DFT results

Task: estimate the HSE06 result for KAlSiO4 (I-4) (+3.6% (110) biaxial strain).
Answer: computed minimum direct band gap 6.120 eV

Q: What does r2SCAN give for In2SiO5 (Cmcm)?
A: The computed minimum direct band gap is 2.690 eV.

Task: estimate the TASK result for ZnAl2SeTe3 (P1).
Answer: computed minimum direct band gap 3.029 eV

Q: What does HSE06 give for Mg2SnPbS2Se2 (Cm) (-1% uniaxial strain along [001])?
A: The computed minimum direct band gap is 1.976 eV.

Task: estimate the rev-vdW-DF2 result for baddeleyite-type ScOF.
Answer: computed minimum direct band gap 4.617 eV

Task: estimate the PBEsol result for Rb2LiIrI6 (P-3m1) (pressure: 2 GPa).
Answer: computed minimum direct band gap 1.179 eV

Q: What does revM11 give for YSc2AlN4 (R-3m) (pressure: 9 GPa)?
A: The computed minimum direct band gap is 8.187 eV.

Task: estimate the HSE06 result for ordered Al0.5Ga0.5N (R3m) (-0.8% (0001) biaxial strain).
Answer: computed minimum direct band gap 3.964 eV

Q: What does PBE0 give for Y2O2S (C2/c) (keeping the Bi2O2S lattice)?
A: The computed minimum direct band gap is 3.941 eV.

Q: What does TASK give for TlMgGaI2Br4 (C2)?
A: The computed minimum direct band gap is 3.011 eV.

Task: estimate the HSEsol+SOC result for Na2PbHgCl6 (R3).
Answer: computed minimum direct band gap 3.543 eV

Q: What does HSE06 give for Si7C (Pmm2) (ε_[010] = -1.2%, uniaxial)?
A: The computed minimum direct band gap is 0.309 eV, the strain energy is 1.802 meV/atom and the applied uniaxial stress (σ > 0 for tension) is -2.783 GPa.

Task: estimate the rev-vdW-DF2 result for Al3PAs2 (Imm2) (+3% (001) biaxial strain, out-of-plane dimension fixed).
Answer: computed minimum direct band gap 1.677 eV

Task: estimate the LAK result for AgBS2 (I-42d).
Answer: computed minimum direct band gap 2.793 eV

Task: estimate the HSE06 result for Tl2BaSn2Te4 (C2/m) (ε_[010] = +1.5%, uniaxial).
Answer: computed minimum direct band gap 1.162 eV

Task: estimate the HSE06 result for ordered ZnS0.25Se0.75 (R3m).
Answer: computed minimum direct band gap 2.491 eV

Q: What does TASK give for Fr2AsCl5 (I4mm) (-0.75% biaxial strain in the (001) plane)?
A: The computed minimum direct band gap is 4.321 eV.

Task: estimate the revPBE0 result for Sr2OTe (P4/nmm) (keeping the Ba2OTe lattice).
Answer: computed minimum direct band gap 3.623 eV

Task: estimate the HSE06 result for KSbS2 (C2/c) (+0.75% uniaxial strain along [010]).
Answer: computed minimum direct band gap 2.340 eV
In experiments on unstrained KSbS2 (C2/c), the band gap is 1.67 eV (polycrystal, 300 K, database entry flagged as not calculated).

Task: estimate the HISS result for Ga2NP (R3m) (+3% biaxial strain in the (0001) plane).
Answer: computed minimum direct band gap 0.246 eV, strain energy 23.47 meV/atom and direction-averaged in-plane stress σip (positive for tension) 7.536 GPa

Q: What does vdW-DF3-opt1 give for Zn3S2Se (Imm2)?
A: The computed minimum direct band gap is 1.677 eV.

Q: What does HSE06 give for AgTaCl6 (R-3) (at 0.5 GPa)?
A: The computed minimum direct band gap is 3.274 eV.

Task: estimate the DD-r2SCANH result for SiH3I (Pmn21) (pressure: 4.5 GPa).
Answer: computed minimum direct band gap 4.243 eV

Task: estimate the HSE06 result for NbPtGa (F-43m) (ε_[001] = +1%, uniaxial).
Answer: computed minimum direct band gap 1.012 eV